Simulation summary

Formula & Space group & System & Method & Remark & Result & experiment \\
\hline
PdTeCl2 & P-1 & - & HSE06 hybrid DFT & - & calculated band gap 1.52 eV & - \\
(111) Ag2SbSe3 surface & No. 12 & - & r2SCAN+rVV10 & - & surface energy 0.23 J/m2 & - \\
Ge2S3 & No. 62 & - & r2SCAN+rVV10 & - & net moment 0.00 μB/atom & - \\
TlCa2IrO6 & No. 12 & - & r2SCAN meta-GGA & - & shear modulus 38 GPa; Young's modulus 104 GPa & - \\
Ag2CuCoO4 & No. 10 & temperature: 300, mass of: Cu, mass: 197.0 & Boltzmann equation in the hybrid HSE06, with Cu's mass set to 197 & without scattering by spins, k-mesh untested & mean lattice thermal conductivity at 300 K by the Boltzmann equation in HSE06, with one element's mass changed 31.45 W/(m K); lattice thermal conductivity in its best direction at 300 K by the Boltzmann equation in HSE06, with one element's mass changed 37.95 W/(m K); lattice thermal conductivity in its worst direction at 300 K by the Boltzmann equation in HSE06, with one element's mass changed 23.37 W/(m K); ratio of the best direction's lattice thermal conductivity to the worst's at 300 K by the Boltzmann equation in HSE06, with one element's mass changed 1.62; mean lattice thermal conductivity with one isotope of each element at 300 K by the Boltzmann equation in HSE06, with one element's mass changed 32.56 W/(m K); lattice thermal conductivity along a at 300 K by the Boltzmann equation in HSE06, with one element's mass changed 23.38 W/(m K) & - \\
yttrium dititanate (Y2Ti2O7) & No. 14 & - & G0W0 with spin-orbit coupling & - & calculated band gap 6.41 eV & - \\
MgAl2SiN4 & No. 31 & - & HSE06 hybrid DFT & - & energy of formation -1.38 eV/atom & - \\
Sc4Bi3Se & No. 65 & - & r2SCAN meta-GGA & - & width of the hyperbolic range of photon energy 0.00 eV; chroma C* 2; lightness L* 70; redness a* 0.00; yellowness b* -2; least plasma energy over polarisations 3.13 eV & - \\
BaRh3Ga2 & P6/mmm & - & r2SCAN meta-GGA & - & redness a* less yellowness b* -7.1 & - \\
Nb3Cu2 & No. 139 & - & r2SCAN meta-GGA & - & resistivity at 300 K of a square wire 8 nm wide in r2SCAN, with any correction for spin-orbit coupling 28.9 μΩ cm; Drude lifetime of the electrons at 300 K in r2SCAN, with any correction for spin-orbit coupling 9.5 fs; phonon-limited resistivity at 77 K by Ziman's formula in r2SCAN, with any correction for spin-orbit coupling 3.01 μΩ cm; plasma energy in r2SCAN, with any correction for spin-orbit coupling 5.00 eV; rise of the phonon-limited resistivity with temperature at 300 K in r2SCAN, with any correction for spin-orbit coupling 0.365 % per K; ratio of the highest to the lowest resistivity by direction 1.37 & - \\
4H-Ag & P63/mmc & - & r2SCAN meta-GGA & - & volume 17.3 Å³/atom & volume 18.04 Å³/atom (diffraction) \\
Y2Mo2Si2C & C2/m & - & r2SCAN meta-GGA & - & net moment 0.00 μB/atom & - \\